Simulation summary

1. Zr3O (space group R-3c), neutral V_O center, 32-site supercell, μ_O at the O-rich limit: DFT-PBE formation enthalpy 5.6 eV
2. CoCuAl2 (space group P4/mmm), (110) slab, t_film = 4.0 Å: DFT-PBE DOS near EF (about ±0.2 eV) 0.652 states/eV per atom, spin polarization near EF -30.90 %, max. atomic spin moment ms 0.623 Bohr magnetons
3. Ag2NiSn (space group Pmn21): DFT-PBEsol heat of formation 0.0 eV per atom
4. CoNbO4 (space group C2/m): DFT-PBEsol lattice parameter a 12.09 Å, b 3.779 Å, lattice parameter c 6.415 Å, theoretical density 5.138 g/cm3, mean nearest-neighbour (NN) spacing 1.844 Å, β (conventional cell) 107.8 deg [experimental value: a = 12.129, b = 3.749, c = 6.512 Å (on the paper's own axes)]
5. GaAl2P3 (space group Imm2), (010) surface, 11.7 Å film: DFT-PBE ionization potential (IP) 5.6 eV
6. Sc8Al7Au (space group Cmmm), intermediate pair configuration: DFT-PBE DOS near EF (about ±0.4 eV) 0.646 states/eV per atom, defect pairing energy (negative when pairing is favourable) 0.012 eV
7. cubic Na3SbSe4 (space group I-43m): DFT-PBE bulk elastic modulus 19 GPa
8. stolzite (lead tungsten oxide), (001) slab, t_film = 11.9 Å: DFT-PBEsol mean nearest-neighbour (NN) spacing 1.917 Å, film thickness t from the outermost nuclear positions 10.64 Å, shortest interatomic contact 1.760 Å
9. SrZn2AsSb (space group P3m1), (11-20) slab, t_film = 6.5 Å: DFT-r2SCAN CBM depth below vacuum 3.1 eV
10. W2SSeTe2 (space group P3m1), neutral Te_W center (next to 3 S and 3 Te), relative to the pure elements, supercell of 24 atoms: r2SCAN+rVV10 formation enthalpy 4.3 eV
11. Sn3Ge3SeS2Te3 (space group Cm), (010) slab, t_film = 12.4 Å: HSE06@PBE ionization potential (IP) 4.9 eV
12. w-boron nitride (space group P63mc), Si_B center, substituted fraction x = 1/24: DFT-PBEsol lattice parameter a 2.559 Å, lattice parameter c 4.245 Å, ⟨dNN⟩ (dopant site, 4-fold coordination) 1.706 Å, volumetric strain based on volume per atom 2.259 %